N1 Ti1 (P-62m, No. 189); SCAN; computed bandgap energy 0.00 eV; vs experimental value: N1 Ti1 (phase not stated): band gap 0 eV (metallic, no gap)
TiIrRhPb (I-4m2); HSE06; computed bandgap energy 0.00 eV
In2Te3 (I41md); Hartree-Fock; computed bandgap energy 7.17 eV; vs experimental value: In2Te3 (α, F-43m): band gap 1.12 eV (thermal gap, Hall effect)
C1 N4 Ti2 V3 (P-6m2, No. 187); PBEsol+DMFT; computed bandgap energy 0.00 eV
Hf1 Mo3 N6 Nb2 (P312, No. 149); WC; computed bandgap energy 0.00 eV
Mo3 N4 W1 (P3m1, No. 156); r²SCAN; computed bandgap energy 0.00 eV
As1 In3 O4 (P63, No. 173); DD-PBE0+SOC; computed bandgap energy 1.44 eV
Te2 V1 (P-3m1, No. 164); GGA-PBEsol; computed bandgap energy 0.00 eV
As1 Au1 Te1 (Cm, No. 8); LDA; computed bandgap energy 0.00 eV
Au7 Ga1 (Fm-3m, No. 225); HSEsol; computed bandgap energy 0.00 eV
chalcopyrite MgGeP2; WC; computed bandgap energy 1.33 eV; vs experimental value: MgGeP2 (sphalerite, F-43m): band gap 2.0 eV
Au1 S2 Sc1 (R-3m, No. 166), fixed AuAlS2 cell; HSE06; computed bandgap energy 1.47 eV
fluorite-type LuH2 (Fm-3m, No. 225); GGA-PBEsol; computed bandgap energy 0.00 eV; vs experimental value: band gap 0 eV (a metal, no gap)
Ge1 O6 Sr1 Te1 (P312, No. 149); HSE06; computed bandgap energy 5.13 eV
In1 N4 Sc1 Y2 (I4/mmm, No. 139); DD-RSH-CAM; computed bandgap energy 1.41 eV
Co4 P4 S3 Se1 (R3, No. 146); LDA; computed bandgap energy 1.02 eV
Ca1 Cu1 F1 Te1 (P4/nmm, No. 129), +1.5% equibiaxial strain in (001), other strain components zero; GW (G0W0 from HSE06); computed bandgap energy 2.69 eV
In2 P2 S2 Se1 Te5 (P1, No. 1), uniaxial strain ε = -0.5% along [010]; DD-RSH-CAM; computed bandgap energy 1.53 eV
Cs1 K1 O4 Sb2 (C2, No. 5); WC; computed bandgap energy 2.33 eV
Be1 Pb1 S4 Zn2 (I-42m, No. 121); B3LYP+SOC; computed bandgap energy 2.16 eV
TaSi3C4 (R3m); HSE06; computed bandgap energy 0.00 eV
Zr3AuZn2 (P4/mmm); GGA-PBEsol; computed bandgap energy 0.00 eV
Mo3 S1 Se7 W1 (P3m1, No. 156); M06-SX; computed bandgap energy 1.19 eV
Cs2KInI4 (P2/m); HSE06; computed bandgap energy 3.59 eV
As2 S1 Sc2 Te5 (R3m, No. 160); HSE06; computed bandgap energy 1.22 eV
As1 N1 Ti2 (R3m, No. 160); GGA-PBEsol; computed bandgap energy 0.00 eV
wurtzite CdO (P63mc, No. 186); HISS; computed bandgap energy 1.88 eV; vs experimental value: CdO (Fm-3m): optical gap 2.5 eV
Ag1 Cd1 Cu1 Se4 Sn1 (I-4, No. 82); GGA-PBEsol; computed bandgap energy 0.00 eV
Au1 La1 O2 (R-3m, No. 166); HSE06; computed bandgap energy 3.76 eV
IrAuSn4 (P4/mmm); HSE06; computed bandgap energy 0.00 eV
In2 S1 Sb2 Se1 Te4 (P2/m, No. 10); rVV10; computed bandgap energy 0.00 eV
Ag1 Al1 O2 (P63/mmc, No. 194), uniaxial strain ε = +1.5% along [1-100]; DD-RSH-CAM; computed bandgap energy 3.45 eV; vs experimental value: unstrained Ag1 Al1 O2 (β, cristobalite type): band gap 2.95 eV